formula; space group; case; method; result; observed
scheelite-type PbWO₄(001) slab; -; d_slab = 11.9 Å; HSE06@PBE; theoretical VBM–CBM gap 4.3 eV; bulk PbWO4 (I41/a): band gap 4.7 eV (thermoluminescence and photocurrent)
AlN; Fm-3m; -; PET-OMAD-S+D3(BJ) (machine-learned potential); volume per atom 8 Å3/atom; AlN (P63mc): volume 10.43 Å³/atom (diffraction)
ScAlN2; P4/mmm; (110) surface, 6.4 Å film; r2SCAN; E_vac − E_CBM 2.0 eV; -
In₃NAsSb(11-20) slab; P3m1, trigonal; d_slab = 6.3 Å; PBE; E_vac − E_CBM 4.5 eV; -
Al₅P₂As₃(11-20) slab; R3m, rhombohedral; d_slab = 8.0 Å; AM05; theoretical min. direct gap 1.440 eV; -
CoCuRh₄O₈; F-43m, cubic; -; PBEsol; "ρ 7.274 g/cc; mean nearest-neighbour distance 1.982 Å; a-axis length 8.456 Å; mean Cu–neighbor distance (4 nearest neighbors) 1.992 Å; mean Co–neighbor distance (4 nearest neighbors) 1.937 Å"; -
MgZn3Cd2O6; Cm; -; r2SCAN; electron band mass 0.18 m₀; -
Hf₂TiSe₃Te₃; Cm, monoclinic; two-dimensional (2D) nanosheet, N = 2 layers; vdW-DF-C09; E_vac − EF 5.0 eV; -